Calculated properties

Experimentally, CeSb (Fm-3m) has a bulk modulus of 71.5 GPa (powder, high-pressure X-ray diffraction). At the r²SCAN+rVV10 level, CeSb (space group Fm-3m) shows a bulk modulus K of 52 GPa.

At the r²SCAN+U level, FeHfSbO$_6$ (space group P4$_2$nm) shows a bulk modulus K of 211 GPa.

At the DFT-r2SCAN level, Sc$_4$C$_2$BiAs (space group P$\bar{6}$m2) shows a bulk modulus K of 101 GPa.

At the DFT-r2SCAN level, Cu$_3$AsSe$_2$S$_2$ (space group C2) shows a bulk modulus K of 74 GPa.

At the DFT-r2SCAN level, TiPt$_5$Ga (space group P4/mmm) shows a bulk modulus K of 217 GPa.

According to DFT-r2SCAN, ordered SrGa$_{3.5}$Al$_{0.5}$ (space group P$\bar{4}$m2) has a bulk modulus K of 59 GPa.

At the DFT-r2SCAN level, MnRhPdZn (space group F$\bar{4}$3m) shows a bulk modulus K of 168 GPa.

At the DFT-r2SCAN level, LaIrPtAl$_2$ (space group P4/nmm) shows a bulk modulus K of 132 GPa.

At the DFT-r2SCAN level, Zr$_2$GaGe$_3$ (space group Amm2) shows a bulk modulus K of 117 GPa.

According to DFT-r2SCAN, SrRh$_4$Sn$_6$ (space group I$\bar{4}$2m) has a bulk modulus K of 111 GPa.

According to DFT-r2SCAN, FeCu$_3$Al$_4$ (space group P4/mmm) has a bulk modulus K of 136 GPa.

According to DFT-r2SCAN, TaNi$_2$B$_2$ (space group I4/mmm) has a bulk modulus K of 298 GPa.

At the DFT-r2SCAN level, Zr$_5$RhCu$_4$ (space group P4/mmm) shows a bulk modulus K of 133 GPa.

According to DFT-r2SCAN, YbCo$_2$Ge$_2$ (space group I4/mmm) has a bulk modulus K of 100 GPa.

According to DFT-r2SCAN, BaMg2Ag2Sn2 (space group R-3m) has a bulk modulus K of 47 GPa.

According to DFT-r2SCAN, Ba2Sc2O5 (space group Ima2) has a bulk modulus K of 108 GPa.